DFT results

We ran DFT-r2SCAN on W3GaAl3Ge2 (C2) and found that its bulk modulus B is 185 GPa.

We ran DFT-r2SCAN on Ra2LaAmO6 (I4/m) and found that its absolute value of the spin moment μS at the Am site (SOC included) is 3.81 Bohr magnetons.

When CdBi2 (C2/m) is calculated with r2SCAN+rVV10, the nearest-neighbour spacing d(Bi–Bi) is 3.12 Å and the shortest Cd–Bi bond length is 3.12 Å.

We ran r2SCAN+U+rVV10 on TiICl2 (P-1) and found that its spontaneous magnetization is 0.099 T.

We ran DFT-r2SCAN on Sr3CuAg2 (Pnma) and found that its shortest Cu–Ag bond length is 2.68 Å and its shortest Sr–Cu bond length is 3.18 Å.

When SbAt3Br2Cl6 (P-1) is calculated with r2SCAN+rVV10, the shortest Sb–Cl bond length is 2.36 Å, the shortest At–Br bond length is 2.61 Å and the nearest-neighbour spacing d(At–At) is 3.06 Å.

When VAl (Pmma) is calculated with DFT-r2SCAN, the ωp is 3.53 eV, the RMS Fermi velocity is 3.36 ×10⁵ m/s, the λ × ρ0 is 14.6 ×10⁻¹⁶ Ω m², the ωp,min is 2.50 eV, the maximum plasma frequency is 4.55 eV and the figure of merit ρλ along the optimal transport axis is 8.88 ×10⁻¹⁶ Ω m².

When K2GeBr4 (Fdd2) is calculated with DFT-HSE06, the theoretical minimum direct band gap is 4.18 eV and the theoretical band gap including spin-orbit coupling is 4.05 eV.

We ran r2SCAN shifted to the HSE06 gap + SOC on Na2TlSbCl6 (R3) and found that its E_onset (direct absorption, α = 1/μm) is 3.74 eV, its theoretical absorption onset relative to the band gap is 0.04 eV, its E_onset (direct absorption, α = 10/μm) is 3.98 eV, its direct contribution to the absorption coefficient at 589 nm is 0.00 per μm and its maximum theoretical PV efficiency for a 0.5-micrometer-thick absorber (direct absorption only) is 0.4 %.

When Sr2NH (R-3m) is calculated with DFT-r2SCAN, the bandgap pressure coefficient αP is -12.9 meV/GPa, the theoretical V(dE_g/dV) is 0.54 eV, the theoretical hydrostatic deformation potential of the lowest direct gap (dE/d ln V) is 0.22 eV and the bulk modulus (K) is 42.0 GPa.

We ran DFT-r2SCAN on Lu2S3 (R-3c) and found that its number of electrons in occupied 5d states per Lu atom is 1.8, its number of electrons in occupied 4f states per Lu atom is 14, its centroid of the occupied Lu 4f PDOS (E_VBM = 0) is -3.79 eV, its number of electrons in occupied 3p states per S atom is 4.8 and its centroid of the occupied S 3p PDOS (E_VBM = 0) is -1.87 eV.

When Ca2NiZn7 (P-4m2) is calculated with DFT-r2SCAN, the ωp is 5.78 eV, the RMS Fermi velocity is 7.17 ×10⁵ m/s, the λ × ρ0 is 11.3 ×10⁻¹⁶ Ω m², the ωp,min is 3.66 eV, the maximum plasma frequency is 6.59 eV and the figure of merit ρλ along the optimal transport axis is 8.91 ×10⁻¹⁶ Ω m².

We ran DFT-r2SCAN on Y3Mg3RhPdCu (P-6) and found that its number of electrons in occupied 3d states per Cu atom is 9.8 and its occupied Cu 3d band centre relative to EF is -3.26 eV.

We ran r2SCAN+rVV10 shifted to the HSE06 gap on C6H11BrO2 (P2_1/c) and found that its E_onset (direct absorption, α = 1/μm) is 6.57 eV, its theoretical absorption onset relative to the band gap is 0.07 eV, its E_onset (direct absorption, α = 10/μm) is 6.67 eV, its direct contribution to the absorption coefficient at 589 nm is 0.00 per μm and its maximum theoretical PV efficiency for a 0.5-micrometer-thick absorber (direct absorption only) is 0.0 %.

When V3Pd2Pt3 (Immm) is calculated with DFT-r2SCAN (remark: metallic, and in good metals electrons carry most of the heat), the bulk modulus divided by modulus of rigidity is 2.09, the longitudinal sound velocity vL is 4.89 km s⁻¹, the shear wave velocity is 2.64 km s⁻¹, the average elastic wave velocity vm is 2.95 km s⁻¹, the θD is 360 K and the glass limit of κ_lat is 0.95 W/mK.

When CsSrBr2Cl (P4/mmm) is calculated with r2SCAN+rVV10 shifted to the HSE06 gap, the E_onset (direct absorption, α = 1/μm) is 5.90 eV, the theoretical absorption onset relative to the band gap is 0.28 eV, the E_onset (direct absorption, α = 10/μm) is 6.64 eV, the direct contribution to the absorption coefficient at 589 nm is 0.00 per μm and the maximum theoretical PV efficiency for a 0.5-micrometer-thick absorber (direct absorption only) is 0.0 %.

We ran DFT-r2SCAN on KMnHfS3 (Cmcm) and found that its magnetic moment is 0.7 μB/atom.

When Ag2PdCr2O6 (C2/m) is calculated with r2SCAN+U, the mean atoms-in-molecules (AIM) charge on Ag is 0.61 e, the mean atoms-in-molecules (AIM) charge on Pd is 1.44 e, the mean atoms-in-molecules (AIM) charge on Cr is 1.86 e and the mean atoms-in-molecules (AIM) charge on O is -1.06 e.

When Co2P2O7·2H2O (P2_1/c) is calculated with r2SCAN+U, the elastic stiffness C46 is -7.8 GPa.

When Ba2P2O7 (P1) is calculated with DFT-r2SCAN, the shear modulus is 27.9 GPa, the modulus of elasticity is 72.6 GPa, the Poisson's ratio is 0.30, the ρ is 4.44 g/cc, the bulk modulus (K) is 57.6 GPa and the universal anisotropic index is 1.3. In the lab, Ba2P2O7 (phase not stated) shows a density of 3.9 g/cm³ (listed as specific gravity).

We ran r2SCAN+rVV10 on In4Se3S2 (C2/m) and found that its occupied S 3p band centre relative to EF is -3.68 eV.

When CaPd4Sb2 (P4_2/mnm) is calculated with DFT-r2SCAN, the CIELAB lightness L* is 79, the a* is 2, the CIELAB yellow-blue coordinate b* is 7 and the chroma (C*ab) is 7.

When Sc3Co8In (P3m1) is calculated with DFT-r2SCAN, the number of electrons in occupied 3d states per Sc atom is 2.0, the occupied Sc 3d band centre relative to EF is -2.25 eV, the number of electrons in occupied 3d states per Co atom is 7.8, the occupied Co 3d band centre relative to EF is -2.67 eV, the number of electrons in occupied 5s states per In atom is 1.3 and the occupied In 5s band centre relative to EF is -6.75 eV.

We ran DFT-r2SCAN on MnCoNiGa (F-43m) and found that its magnetic moment is 1.3 μB/atom. When MnCoNiGa (F-43m) is measured, the saturation moment per atom is 1.117 μB (5 K, SQUID magnetometry).

When MoRh4Pt4 (P1) is calculated with DFT-r2SCAN, the Mo-4d N(EF) per eV per Mo atom is 0.59, the Rh-4d N(EF) per eV per Rh atom is 1.29 and the Pt-5d N(EF) per eV per Pt atom is 0.78.

When AgSnH2F8 (P-1) is calculated with r2SCAN+rVV10, the formation energy from the elements is -2.0 eV atom⁻¹.

We ran DFT-r2SCAN on La3Co2Ga2N3 (I4/mmm) and found that its number of electrons in occupied 4s states per Ga atom is 1.1, its occupied Ga 4s band centre relative to EF is -6.91 eV, its number of electrons in occupied 4p states per Ga atom is 2.2, its occupied Ga 4p band centre relative to EF is -3.44 eV, its number of electrons in occupied 2p states per N atom is 4.0 and its occupied N 2p band centre relative to EF is -2.96 eV.

We ran DFT-r2SCAN on Ba4PtSi3 (Pmm2) (remark: metallic, and in good metals electrons carry most of the heat) and found that its bulk modulus divided by modulus of rigidity is 2.24, its longitudinal sound velocity vL is 3.12 km s⁻¹, its shear wave velocity is 1.65 km s⁻¹, its average elastic wave velocity vm is 1.84 km s⁻¹, its θD is 173 K and its glass limit of κ_lat is 0.36 W/mK.

When CsTl3Cl4 (Cmmm) is calculated with r2SCAN+rVV10, the volume per atom is 34 Å³ per atom.

We ran r2SCAN+rVV10 on C5H4O2N2 (P2_1) and found that its conduction-band effective mass is 7.30 mₑ.

When PaO(OH)Se (P2_1/m) is calculated with DFT-r2SCAN, the hole effective mass along the a axis is 0.33 mₑ, the hole effective mass along [010] is 0.44 mₑ and the effective mass of holes along c* is 1.1 mₑ.

We ran DFT-r2SCAN on TiMnGa2 (P4/mmm) and found that its interband contribution to ε2 at 0.5 eV is 24, its interband contribution to ε2 at 0.75 eV is 38, its interband contribution to ε2 at 1 eV is 28, its interband contribution to ε2 at 1.25 eV is 21, its interband contribution to ε2 at 1.5 eV is 18 and its interband contribution to ε2 at 2 eV is 17.